NaMn7O7F (P3m1) (+0.8% uniaxial strain along [0001]) was studied in PBE (remark: not the ground state), where its magnetic moment per atom equals 2.2 μB per atom.
Within PBE+U, Ni2Mn3O8 (Cmce) is found to have a magnetic moment per atom of 0.4 μB per atom.
BaMnO3 (R3m) was studied in optB88-vdW, where its magnetic moment per atom equals 0.2 μB per atom.
An atomically thin sheet of Ni2PClBr2 (+3% uniaxial strain in its plane, at right angles to a shortest lattice vector) was studied in PBE, where its magnetic moment per atom equals 0.2 μB per atom.
VOCl (Pmmn) (-2.4% biaxial strain in the (001) plane) was studied in LAK, where its magnetic moment per atom equals 0.7 μB per atom.
Within PBE, Mn3Pt3SbP2 (P-6) is found to have a magnetic moment per atom of 1.2 μB per atom.
CdCrSe2 (R3m) (+2% uniaxial strain along [11-20], other dimensions held) was studied in PBE, where its magnetic moment per atom equals 1.0 μB per atom.
Within LAK, wurtzite MnO (P63mc) (spins alternating (0001) planes) is found to have a magnetic moment per atom of 0.0 μB per atom.
Co4Pd (Immm) was studied in vdW-DF2, where its magnetic moment per atom equals 1.4 μB per atom.
Within LAK, ordered MnS0.8Se0.2 (R3m) is found to have a magnetic moment per atom of 2.5 μB per atom.
In experiments on SrRuO3 (GdFeO3-type orthorhombic perovskite, Pnma), the saturation moment per atom is 0.32 μB (approximate). Within AM05, cubic SrRuO3 (Pm-3m) (remark: doubtful) is found to have a magnetic moment per atom of 0.3 μB per atom.
Within PBE, Ba3TaTi2O9 (P4/mmm) (-1.5% uniaxial strain along [100]) is found to have a magnetic moment per atom of 0.0 μB per atom.
An atomically thin sheet of CrOCl (+0.8% biaxial strain in its plane) was studied in LDA (VWN), where its magnetic moment per atom equals 1.0 μB per atom.
Within PBE, a sheet of VS2 (on the lattice of WS2) is found to have a magnetic moment per atom of 0.3 μB per atom.
MnZnTe2 (P-4m2) (-1.5% biaxial strain in the (001) plane) was studied in PBEsol, where its magnetic moment per atom equals 0.0 μB per atom.
Within PBEsol, Sr2TiVTe6 (P-3m1) is found to have a magnetic moment per atom of 0.1 μB per atom.
Ti3VO8 (C2/m) (-1.5% uniaxial strain along [010]) was studied in PBEsol, where its magnetic moment per atom equals 0.1 μB per atom.
Sr3Mn2O6 (R-3c) was studied in PBE+U, where its magnetic moment per atom equals 0.2 μB per atom.
LiMnAsO4 (Pnma) (+1% uniaxial strain along [001], other dimensions held) was studied in PBE (remark: not the ground state), where its magnetic moment per atom equals 0.7 μB per atom.
Within LDA, V2Si3C3Sn2 (P3m1) is found to have a magnetic moment per atom of 0.4 μB per atom.
When FePt (L1_0, P4/mmm) is measured, the saturation moment per atom is 1.7 μB (approximate value, magnetometry). Within LDA, FePt (Pm-3m) (remark: not the ground state) is found to have a magnetic moment per atom of 1.7 μB per atom.
Within PBEsol+U, Co2CO (P-6m2) is found to have a magnetic moment per atom of 0.9 μB per atom.
TiVO4 (I-4m2) was studied in PBE, where its magnetic moment per atom equals 0.2 μB per atom.
Co2Ni2Cu (R-3m) was studied in PBEsol, where its magnetic moment per atom equals 0.9 μB per atom.
ordered FeSe0.5Te0.5 (Pmmn) was studied in r²SCAN, where its magnetic moment per atom equals 1.2 μB per atom.
Experiment gives Ni0.75Pd0.25 (alloy, Fm-3m) a saturation moment per atom of 0.59 μB. Ni3Pd (Fm-3m) was studied in PW91, where its magnetic moment per atom equals 0.6 μB per atom.
Within PBE, Mn3NiSb3As5 (Pm) (remark: not the ground state) is found to have a magnetic moment per atom of 0.2 μB per atom.
Experimentally, unstrained Co (hcp, P63/mmc) has a saturation moment per atom of 1.7 μB. Within PBE, hcp Co (P6_3/mmc) (+1.6% biaxial strain in the (0001) plane) is found to have a magnetic moment per atom of 1.6 μB per atom.
SrV2 (P4_332) was studied in r²SCAN (remark: not the ground state), where its magnetic moment per atom equals 0.7 μB per atom.
ordered Ba0.5Ca0.5FeO3 (P4/mmm) (spins ferromagnetic) was studied in RPBE, where its magnetic moment per atom equals 0.7 μB per atom.
MnCl2 (C2/m) (-3% biaxial strain in the (001) plane, other dimensions held) was studied in PBEsol, where its magnetic moment per atom equals 0.0 μB per atom.
MnFe2 (Fmmm) (-4.5% biaxial strain in the (001) plane, other dimensions held) was studied in r²SCAN, where its magnetic moment per atom equals 1.8 μB per atom.